DFT results

The neutral lead vacancy (VPb) in PbSiGe2 in R3m, #160 (28-atom supercell) was studied in DFT-PBEsol, where its mean outward relaxation of the nearest neighbours around the defect equals -0.646 Å and its maximum host-atom displacement equals 0.827 Å.
The (10-10) facet of NiAs-type IrSn in P6_3/mmc, #194 (13.8 Å thick film) was studied in DFT-PBEsol, where its work function Φ equals 4.50 eV.
rock-salt aluminium arsenide was studied in PET-OMat-S (machine-learned potential), where its V/N equals 18.7 Å³ per atom. As measured, AlAs (F-43m) has a volume of 22.67 Å³/atom (diffraction).
The (100) surface of TiCd in P4/nmm (7.2 Å film) was studied in DFT-r2SCAN, where its DOS near EF (about ±0.2 eV) equals 1.193 states/eV per atom.
Within DFT (LDA), a sheet of α-SnSe in Pnma (1 layer) is found to have an EA of 3.65 eV. In the lab, SnSe (orthorhombic (GeS-type, Pnma)) shows an electron affinity of 4.03 eV ((100) face, photoemission plus optical absorption).
The (110) facet of stishovite (silicon(IV) oxide) in P4_2/mnm, #136 (11.9 Å thick film) was studied in DFT-PBEsol, where its surface energy γ equals 1.35 J/m2. Experimentally, SiO2 (amorphous) has a mean surface energy of 0.26 J/m² (296 K, total surface energy (enthalpy), heat of solution).
Within DFT-PBEsol, the (010) facet of InAl2AsBi2 in Cm, #8 (6.7 Å thick film) is found to have an ionization potential of 4.48 eV.
Within HSEsol, SnGeF4 in P2_1, #4 is found to have a calculated minimum vertical band gap of 5.204 eV.
Within DFT-PBE, the (11-20) surface of Au3AgIn in P3m1 (9.2 Å film) (remark: doubtful: the k-mesh, or the interpolation on it, may be too coarse) is found to have a DOS near EF (about ±0.2 eV) of 0.367 states/eV per atom.
Within DFT (LDA), NaLiTaNbO6 in R3 (remark: doubtful: it includes the strain energy of another functional's geometry) is found to have a mixing energy relative to Li2TaNbO6 and Na2TaNbO6 in the R3 structure of 18.19 meV atom⁻¹.
Within DFT (LDA), the (11-20) facet of Al2PAs in P3m1, #156 (5.9 Å thick film) is found to have an ionization potential of 5.75 eV.
TaNb3Se16I2 in I222, #23 was studied in DFT-PBEsol, where its V/N equals 25.8 Å³ per atom.
Within DFT (LDA), Ga3PAs2 in P3m1, #156 is found to have a calculated largest gap near EF of 0.829 eV and a calculated energy gap between occupied and unoccupied states of 0.829 eV.
The (010) facet of GeSi4C in Imm2, #44 (7.3 Å thick film) was studied in DFT-PBEsol, where its DOS near EF (about ±0.2 eV) equals 0.203 states/eV per atom.
CdSnF6 in R-3, #148 was studied in HSE06@PBE, where its calculated largest gap near EF equals 5.930 eV and its calculated energy gap between occupied and unoccupied states equals 5.930 eV.
A sheet of In2SeS was studied in DFT-PBE (remark: doubtful), where its EA equals 4.74 eV.
Within DFT (LDA), the (110) facet of MnCrGa2 in Fm-3m, #225 (6.2 Å thick film) is found to have a surface energy γ of 1.83 J/m2.
A neutral Ag vacancy in AgCrS2 in R3m (under -2% of biaxial strain in the (0001) plane, 28-atom cell) was studied in DFT-PBEsol, where its mean outward relaxation of the nearest neighbours around the defect equals -0.003 Å and its maximum host-atom displacement equals 0.243 Å.
Within SevenNet-l3i5 (machine-learned potential), ScGaAl2O6 in R3 is found to have an elastic stiffness c44 of 85.20 GPa, a Poisson's ratio from the Hill-averaged bulk and shear moduli of 0.294, a polycrystalline longitudinal elastic wave velocity vl of 8.547 km/s, a shear sound speed (polycrystalline) of 4.615 km/s and an elastic-constant Debye temperature TD of 715.7 K.
Within DFT-r2SCAN, a neutral arsenic-on-antimony antisite defect (AsSb) (site 2 of 2) in In3As2Sb in P1, #1 (24-atom supercell) is found to have a mean outward relaxation of the nearest neighbours around the defect of -0.118 Å and a maximum host-atom displacement of 0.166 Å.
The (100) surface of LaPd2Sb2 in P4/nmm (7.0 Å film) was studied in DFT-PBEsol, where its work function Φ equals 4.15 eV.
Within DFT-PBEsol, AlGa5As6 in P31m, #157 is found to have a V/N of 23.0 Å³ per atom.
RuCoZnGe in F-43m, #216 was studied in DFT-PBEsol, where its bulk modulus B equals 218 GPa.
The (100) facet of tetragonal thallium indium telluride (12.6 Å thick film) was studied in HSE06@PBE, where its ionization potential equals 5.66 eV.